First-principles data

Task: estimate the PBE+D3 result for a two-dimensional structure of SnMgO<sub>2</sub> (remark: doubtful).
Answer: E<sub>vac</sub> − E<sub>CBM</sub> 0.8 eV

Q: What does PBEsol give for In<sub>2</sub>AlGaO<sub>6</sub> (Cm)?
A: The computed min. direct gap is 2.139 eV.

Task: estimate the WC result for TaMnCoAl (F-43m).
Answer: heat of formation -0.4 eV per atom

Task: estimate the EAM (force field) result for Mo2Co (Fm-3m).
Answer: volume per atom 17 A^3/atom

Task: estimate the rev-vdW-DF2 result for BP (Fmm2) (remark: without LO-TO splitting).
Answer: ω<sub>max</sub>(Γ) 957 1/cm
In the lab, BP (zinc blende, F-43m) shows a highest zone-centre phonon of 794 cm⁻¹ (300 K, Raman scattering).

Q: What does optB88-vdW give for PbTiO3 (Amm2) (-2% biaxial strain in the (100) plane)?
A: The computed energy band gap is 2.1 eV.

Task: estimate the PBE result for Ti<sub>2</sub>CSi (R-3m) (at 2 GPa).
Answer: volume per atom 13 A^3/atom

Q: What does PBE give for Mg<sub>8</sub>SSe<sub>4</sub>Te<sub>3</sub> (P3m1)?
A: The heat of formation is -1.1 eV per atom.